Computed values

[r2SCAN] Sc4InBP6 (P3m1, no. 156): theoretical density = 3.019 g cm⁻³, ⟨dNN⟩ = 2.425 angstrom, a-axis length = 4.348 angstrom, unit-cell parameter c = 16.50 angstrom, average distance from the P site to its first coordination shell = 2.553 angstrom
[PBEsol] ordered Cd0.5Zn0.5S0.5Se0.5 (P3m1, no. 156): theoretical density = 5.083 g cm⁻³, ⟨dNN⟩ = 2.402 angstrom, a-axis length = 4.048 angstrom, unit-cell parameter c = 6.650 angstrom, mean Cd-site bond distance (CN = 4) = 2.538 angstrom
[PBEsol] Fe2Pd (P-3m1, no. 164): theoretical density = 9.484 g cm⁻³, ⟨dNN⟩ = 2.583 angstrom, a-axis length = 2.629 angstrom, unit-cell parameter c = 6.379 angstrom, mean Pd-site bond distance (CN = 12) = 2.634 angstrom
[r2SCAN] rocksalt SnSb (Fm-3m, no. 225), (001) biaxial strain, ε = +2%: theoretical density = 6.657 g cm⁻³, ⟨dNN⟩ = 3.057 angstrom, distance from antimony to the closest atom in its first coordination shell = 3.057 angstrom, longest Sb bond length in the first coordination shell = 3.132 angstrom, (001) out-of-plane strain = -0.431 % [experiment: unstrained SnSb (B1, Fm-3m): density 6.94 g/cm³]
[PBE+D3(BJ)] InGaS2 (P-6m2): theoretical density = 4.365 g cm⁻³, ⟨dNN⟩ = 2.441 angstrom, a-axis length = 3.729 angstrom, unit-cell parameter c = 15.71 angstrom, mean S-site bond distance (CN = 3) = 2.441 angstrom
[PBEsol] In7BAs8 (Pmm2, no. 25): theoretical density = 5.612 g cm⁻³, ⟨dNN⟩ = 2.492 angstrom, a-axis length = 4.188 angstrom, b lattice parameter = 8.398 angstrom, unit-cell parameter c = 11.89 angstrom, mean B-site bond distance (CN = 4) = 2.244 angstrom
[PBEsol] Nb2SnC MAX phase: theoretical density = 8.451 g cm⁻³, ⟨dNN⟩ = 2.380 angstrom, a-axis length = 3.232 angstrom, unit-cell parameter c = 13.75 angstrom, mean Sn-site bond distance (CN = 12) = 3.097 angstrom [experiment: density 8.4 g/cm³ (theoretical density from lattice parameters), a = 3.239, c = 13.87 Å (211 MAX phase, hexagonal, powder, 300 K, synchrotron XRD)]
[LDA] NaAg2BiS4 (I-42m, no. 121): theoretical density = 4.879 g cm⁻³, ⟨dNN⟩ = 2.494 angstrom, a-axis length = 6.129 angstrom, mean Bi-site bond distance (CN = 4) = 2.508 angstrom